Simulation summary

Ruddlesden-Popper Sr2TiO4 (I4/mmm), -0.75% biaxial strain in the (100) plane by r2SCAN meta-GGA => ΔE vs. the undeformed cell 1.440 meV/atom, mean biaxial stress (tension positive) -2.303 GPa
HfZrTi2O8 (I-4), -1.2% biaxial strain in the (001) plane by DFT (PBE) => ΔE vs. the undeformed cell 4.763 meV/atom, mean biaxial stress (tension positive) -5.612 GPa
ZnBeSTe (Cm), (001) biaxial strain, ε = +1.6% by MACE-MPA-0 (machine-learned potential) => V/N 21.5 A^3/atom
gallium(II) selenide, two-dimensional structure, uniaxial strain εxx = +1%, x ∥ shortest lattice vector by HSE06@PBE => calculated E_gap 2.50 eV
AuAl₂ (I4/mcm), (110) biaxial strain, ε = +0.75% by DFT (PBEsol) => V/N 17.3 A^3/atom [observed: unstrained AuAl2 (Fm-3m): volume = 18.00 Å³/atom (diffraction)]
SnSSe, sheet, +2.4% uniaxial strain along a shortest lattice vector by MACE-MPA-0+D3(BJ) (machine-learned potential) => ΔE vs. the undeformed cell 3.969 meV/atom, uniaxial stress (tension positive) 1.279 N/m
GeSiO4 (Cmmm), +2% biaxial strain in the (001) plane by DFT (PBEsol) => ΔE vs. the undeformed cell 8.390 meV/atom, mean biaxial stress (tension positive) 7.809 GPa
copper(II) oxide (P4₂/mmc), under uniaxial strain of -1.2% in the [001] direction by PBE+D3 => density of states within about 0.2 eV of the Fermi energy 0.547 states/eV per atom, avg. Fermi velocity vF 3.024 10⁵ m/s